Simulation summary

DFT-PBE predicts that ordered Mo0.75W0.25Si2 (Immm) has a mean density of states in a window of roughly ±0.4 eV centred on EF of 0.118 states/eV per atom.
DFT-PBE gives ordered Hg0.6Cd0.4Se0.2Te0.8 (Cm) a formation energy per atom of -0.29 eV per atom.
DFT-PBE gives the (0 1 0) surface of Ag2GeS3 (Cmc21) (7.0 Å thick film) a surface energy of 0.18 J/m^2.
PBEsol+D3(BJ) gives the (110) surface of beta-HgS (F-43m) (16.6 Å film) an IP of 5.56 eV. In the lab, HgS (phase not stated) shows an ionisation energy of 5.9 eV (photoelectric threshold).
PET-OMat-S (machine-learned potential) predicts that the Co-Ag-Sn compound CoAg2Sn2 (P-6m2) has an average volume per atom of 19.3 Å^3/atom.
DFT-PBEsol predicts that Ga2In2As3Sb (Pmm2) has an average volume per atom of 26.8 Å^3/atom.
DFT-r2SCAN gives the (1 1 0) surface of CsCl-type CoTi (12.7 Å thick film) (remark: doubtful: it includes the strain energy of another functional's geometry) a surface energy of 2.28 J/m^2.
DFT-PBE gives the (11-20) surface of GaAlPSb (R3m) (4.1 Å film) an IP of 5.24 eV.
MACE-MPA-0 (machine-learned potential) predicts that the (1 1 0) surface of Heusler MnCo2Si (Fm-3m) (7.9 Å thick film) has a surface energy of 1.96 J/m^2.
SevenNet-l3i5+D3(BJ) (machine-learned potential) predicts that ordered Cs1.5Rb0.5O (R-3m) has a formation energy per atom of -1.08 eV per atom.
DFT (LDA) predicts that InSb (indium monoantimonide) (remark: doubtful: the k-mesh, or the interpolation on it, may be too coarse) has a polycrystalline shear modulus in the Voigt-Reuss-Hill approximation of 15.61 GPa, an isotropic Young's modulus in the Voigt–Reuss–Hill (VRH) scheme of 42.26 GPa, a single-crystal elastic constant C44 of 18.45 GPa, a Hill-averaged Poisson ratio of 0.353, a longitudinal sound velocity vl (polycrystalline) of 3.445 km/s and a polycrystalline transverse sound velocity of 1.640 km/s. Experiment gives it a shear modulus of 23 GPa (isotropic average), a Young's modulus of 61.9 GPa (zincblende, isotropic polycrystal average), a C44 of 30.2 GPa (cubic ZnS structure), a Poisson's ratio of 0.27 (sphalerite), a longitudinal speed of sound of 3.7 km/s and a transverse speed of sound of 1.91 km/s (293 K).
DFT-PBEsol gives the (11-20) surface of ZnGePAs (R3m) (3.9 Å thick film) a surface energy of 0.57 J/m^2.
rev-vdW-DF2 gives a V_S (q = 0) center (site 2 of 2) in ordered PtS0.4Se1.6 (P1) (30-atom supercell, elemental reference states) (remark: doubtful: it includes the strain energy of another functional's geometry) a formation enthalpy of 2.16 eV.
DFT-PBE gives the (0 1 0) surface of Ta-W-Mo compound TaWMo (Fmm2) (9.1 Å thick film) a mean density of states in a window of roughly ±0.2 eV centred on EF of 0.782 states/eV per atom.
DFT-PBE predicts that a sheet of BiSbSTe2 (remark: doubtful) has a CBM depth below vacuum of 4.26 eV.
r2SCAN+D4 gives S substituting for Se (3-fold site) in Bi3Te2Se (P3m1) (12.5% S) a calculated widest band gap in the vicinity of the Fermi level of 0.302 eV and a calculated highest occupied to lowest unoccupied eigenvalue gap of 0.302 eV.
DFT-PBE gives a V_Mo (q = 0) center (site 2 of 2) in MoN (molybdenum mononitride) (P63/mmc) (32-atom host supercell) an average outward relaxation of the first-neighbor shell around the defect of 0.006 Å and a max. displacement of host atoms of 0.093 Å.
revPBE predicts that the (1 1 0) surface of ZrTi2N2O (I4mm) (6.6 Å thick film) has a mean density of states in a window of roughly ±0.2 eV centred on EF of 0.411 states/eV per atom.
mBJ predicts that an O_i (q = 0) center in Ge (germanium) (R-3m) ((111)-oriented, in-plane biaxial strain of +1.6%, supercell size 32 atoms) has a calculated highest occupied to lowest unoccupied eigenvalue gap of 0.186 eV.
DFT-PBEsol predicts that the (0 1 0) surface of ordered PbS0.2Se0.8 (Immm) (12.4 Å thick film) has an IP of 4.55 eV.
PBE+D3 predicts that Sb2Se3 (diantimony triselenide) (Pnma) has an average volume per atom of 28.2 Å^3/atom. As measured, it has a volume of 26.92 Å³/atom (diffraction).
GLLB-SC predicts that theta-Al2O3 (C2/m) has a calculated VBM–CBM gap of 7.70 eV. In experiments on Al2O3 (C2/m), the band gap is 7.4 eV (θ).
DFT-PBE gives a Mo_V center in ZnV2O6 (zinc metavanadate) (C2) (on 1 of 8 sublattice sites) an a-axis lattice constant of 10.32 Å, a length of lattice vector b of 3.690 Å, a c of 6.874 Å, an average bond length at the dopant site (2 nearest neighbors) of 1.756 Å and a relative change in volume per atom of 1.593 %.
DFT-PBEsol predicts that the (100) surface of rutile VO2 (P42/mnm) (9.1 Å film) has a surface energy of 0.70 J/m^2.